DFT results

Calculations on a (110) film of CoNiAl2 (about 8 Å thick, with Si for the outermost Al) with PBEsol yield a mean nearest-neighbor separation of 2.391 Å, an out-of-plane distance between the outermost atoms of 5.896 Å and a distance from a substituent to the closest unsubstituted atom of the slab of 2.369 Å. Calculations on BaSrZrTiO₆ (No. 216) with r²SCAN+D3(BJ)-ATM yield a theoretical max. energy gap near EF of 2.858 eV and a theoretical highest occupied to lowest unoccupied eigenvalue gap of 2.858 eV. With PBEsol, we obtain for D03 Fe₃Al a lattice parameter a of 5.662 Å, a D_calc of 7.120 g/cm^3, a mean nearest-neighbor separation of 2.452 Å and a shortest nearest-neighbor distance of 2.452 Å. In the lab, it shows a = 5.792 Å (BiF3 type (D03)) and a density of 6.7 g/cm³. With PBE, we obtain for InP (No. 119) a V/N of 26.5 A^3/atom. Experiment gives InP (F-43m) a volume of 25.27 Å³/atom (diffraction). With r²SCAN, we obtain for Y₃Pt₄ (No. 148) a lattice parameter a of 13.21 Å and a lattice parameter c of 5.701 Å. With PBEsol, we obtain for Cd₂MgZnSe₄ (No. 6) a mean interatomic distance between zinc and its 4 nearest neighbouring atoms of 2.469 Å and a mean interatomic distance between magnesium and its 4 nearest neighbouring atoms of 2.554 Å. With PBEsol, we obtain for a (100)-oriented surface of emplectite CuBiS₂ (9.2 Å film) an E_vac − E_CBM of 4.01 eV. Calculations on a neutral S vacancy (next to 2 Hf and 1 Ti) in HfTi2ZrS8 (P2/m) (24-atom cell) with PBE+D3(BJ) yield an average outward movement of the atoms coordinating the defect site of 0.066 Å and a largest displacement of a host atom of 0.113 Å. With LDA, we obtain for a (11-20)-oriented surface of Zn₂AsBr (No. 160) (8.1 Å film) an E_vac − E_CBM of 4.32 eV. Calculations on a film with its surfaces parallel to the (010) planes of TiSi₂ (about 8 Å thick, with Ge for the outermost Si) with LDA yield an electronic DOS in a window of about ±0.2 eV centered on the Fermi energy of 0.575 states/eV per atom. Calculations on the neutral Hf vacancy in HfZrN₂ (No. 187) (36-atom cell) with PBEsol yield an electronic DOS in a window of about ±0.4 eV centered on the Fermi energy of 0.263 states/eV per atom. Calculations on a (100)-oriented surface of TiVSi₂ (No. 71) (5.1 Å film) with PBE yield an E_vac − EF of 4.08 eV. Calculations on Fe₂CoAl (No. 123) with EAM (force field) (remark: doubtful: it relaxed to a cell whose proportions differ from the given one's by over 8%) yield a V/N of 12.4 A^3/atom. Calculations on Cs₂CdSe₂O₆ (No. 166) with PBEsol yield a lattice parameter a of 5.825 Å and a lattice parameter c of 20.70 Å. Experiment gives it a = 5.825, c = 20.801 Å (298 K, diffraction). Calculations on PbSiC2 (R3m) (under -1% of biaxial strain in the (0001) plane (on the ordered crystal's own axes)) with PBE yield a lattice parameter a of 3.384 Å and a lattice parameter c of 17.07 Å. Calculations on Au substituting for Mg in β-MgCl2 (P-3m1) (1 in 9) with PBE+D3(BJ) yield a lattice parameter a of 3.627 Å, a lattice parameter c of 5.884 Å, a doped-site bond distance d_avg, averaged over the 6 nearest neighbours of 2.616 Å and a ΔV/V (per-atom volumes) of 2.098 %.